Calculated properties

## BaCo4InO7 in Cmc21, No. 36
PBE+U results
unit-cell parameter a: 6.326 Å
cell length b: 10.79 Å
cell length c: 10.28 Å

## ScInGa2O6 in R3, No. 146, -1.5% (0001) biaxial strain
DFT (LDA) results
unit-cell parameter a: 5.097 Å
cell length c: 13.83 Å
ρ: 6.325 g cm⁻³
nearest-neighbor distance averaged over all atoms: 1.942 Å
shortest center-to-vertex distance in the O coordination polyhedron: 1.914 Å
d_max from O to its first coordination shell: 2.223 Å

## divanadium nitride (V2N) in I41/amd, No. 141
DFT (PBEsol) results
unit-cell parameter a: 3.966 Å
cell length c: 7.950 Å
ρ: 6.156 g cm⁻³
nearest-neighbor distance averaged over all atoms: 1.928 Å
shortest center-to-vertex distance in the N coordination polyhedron: 1.928 Å
d_max from N to its first coordination shell: 1.984 Å
measured: V2N (hexagonal, P-31m): density = 5.99 g/cm³ (theoretical density)

## Ni4SiGe3 in Pmn21, +1.5% uniaxial strain along [001]
DFT (r2SCAN) results
unit-cell parameter a: 3.353 Å
cell length b: 10.63 Å
cell length c: 5.835 Å
ρ: 7.674 g cm⁻³
nearest-neighbor distance averaged over all atoms: 2.314 Å
shortest center-to-vertex distance in the Si coordination polyhedron: 2.265 Å

## WMoP2As2 in Cm, No. 8, +2% uniaxial deformation along [001]
DFT (PBEsol) results
unit-cell parameter a: 11.38 Å
cell length b: 3.173 Å
cell length c: 5.231 Å
ρ: 8.640 g cm⁻³
nearest-neighbor distance averaged over all atoms: 2.363 Å
shortest center-to-vertex distance in the W coordination polyhedron: 2.465 Å

## NaBH8O7 in P-1, No. 2, -1% (001) biaxial strain
PBE+D3(BJ) results
unit-cell parameter a: 6.548 Å
cell length b: 6.911 Å
cell length c: 7.283 Å
ρ: 1.820 g cm⁻³
nearest-neighbor distance averaged over all atoms: 1.153 Å
shortest center-to-vertex distance in the H coordination polyhedron: 0.978 Å
measured: NaBH8O7 (P-1): a = 6.837 Å (single crystal, single-crystal X-ray diffraction, on the paper's own axes); unstrained NaBH8O7 (P-1): density = 1.7 g/cm³

## VSn2S6 in P-3m1, No. 164, -1% (0001) biaxial strain
PBE+D3(BJ) results
unit-cell parameter a: 3.514 Å
cell length c: 17.17 Å
ρ: 4.347 g cm⁻³
nearest-neighbor distance averaged over all atoms: 2.501 Å
shortest center-to-vertex distance in the S coordination polyhedron: 2.418 Å
d_max from S to its first coordination shell: 2.543 Å

## Cu2InGaO4 in P2/m, No. 10
DFT (LDA) results
unit-cell parameter a: 5.414 Å
cell length b: 3.101 Å
cell length c: 5.965 Å
ρ: 6.548 g cm⁻³
nearest-neighbor distance averaged over all atoms: 1.872 Å
angle between the a and c axes of the conventional cell: 108.0 deg

## CdZnSeTe in P3m1, No. 156, -3% uniaxial deformation along [1-100]
DFT (PBE) results
unit-cell parameter a: 4.279 Å
cell length c: 7.184 Å
ρ: 5.485 g cm⁻³
nearest-neighbor distance averaged over all atoms: 2.568 Å
shortest center-to-vertex distance in the Se coordination polyhedron: 2.483 Å
d_max from Se to its first coordination shell: 2.676 Å

## IGZO (InGaZnO4) in R3m, No. 160
DFT (PBEsol) results
unit-cell parameter a: 3.318 Å
cell length c: 25.80 Å
ρ: 6.359 g cm⁻³
nearest-neighbor distance averaged over all atoms: 1.985 Å
shortest center-to-vertex distance in the O coordination polyhedron: 1.915 Å
d_max from O to its first coordination shell: 2.196 Å
measured: InGaZnO4 (R-3m): density = 6.1 g/cm³ (single crystal, epitaxial film, X-ray reflectivity)

## BST50 (BaSrTi2O6) in Amm2, No. 38, +2.4% (001) biaxial strain
DFT (PBEsol) results
unit-cell parameter a: 8.026 Å
cell length b: 5.713 Å
cell length c: 5.524 Å
ρ: 5.464 g cm⁻³
nearest-neighbor distance averaged over all atoms: 2.062 Å
shortest center-to-vertex distance in the O coordination polyhedron: 1.875 Å

## InGaAsSb in Pmm2, No. 25, at p = 3 GPa
DFT (PBE) results
unit-cell parameter a: 4.274 Å
cell length b: 4.310 Å
cell length c: 6.103 Å
ρ: 5.631 g cm⁻³
nearest-neighbor distance averaged over all atoms: 2.575 Å
shortest center-to-vertex distance in the Ga coordination polyhedron: 2.519 Å

## Sn2GeSi5 in Cm, No. 8, +1% uniaxial deformation along [100]
DFT (PBEsol) results
unit-cell parameter a: 15.18 Å
cell length b: 4.035 Å
cell length c: 6.974 Å
ρ: 3.951 g cm⁻³
nearest-neighbor distance averaged over all atoms: 2.438 Å
shortest center-to-vertex distance in the Si coordination polyhedron: 2.379 Å

## Ga2AlN3 in Cm, No. 8, +1.5% (100) biaxial strain
DFT (PBEsol) results
unit-cell parameter a: 11.52 Å
cell length b: 3.205 Å
cell length c: 7.606 Å
ρ: 5.118 g cm⁻³
nearest-neighbor distance averaged over all atoms: 1.926 Å
shortest center-to-vertex distance in the Ga coordination polyhedron: 1.943 Å

## LaCrNi2Tl6 in Pmmn, No. 59
DFT (PBE) results
unit-cell parameter a: 4.563 Å
cell length b: 7.875 Å
cell length c: 12.92 Å

## Ba2CaHf3O9 in Amm2, No. 38, +2.4% uniaxial deformation along [100]
DFT (PBE) results
unit-cell parameter a: 4.263 Å
cell length b: 5.870 Å
cell length c: 17.66 Å
ρ: 7.470 g cm⁻³
nearest-neighbor distance averaged over all atoms: 2.209 Å
shortest center-to-vertex distance in the Ba coordination polyhedron: 2.887 Å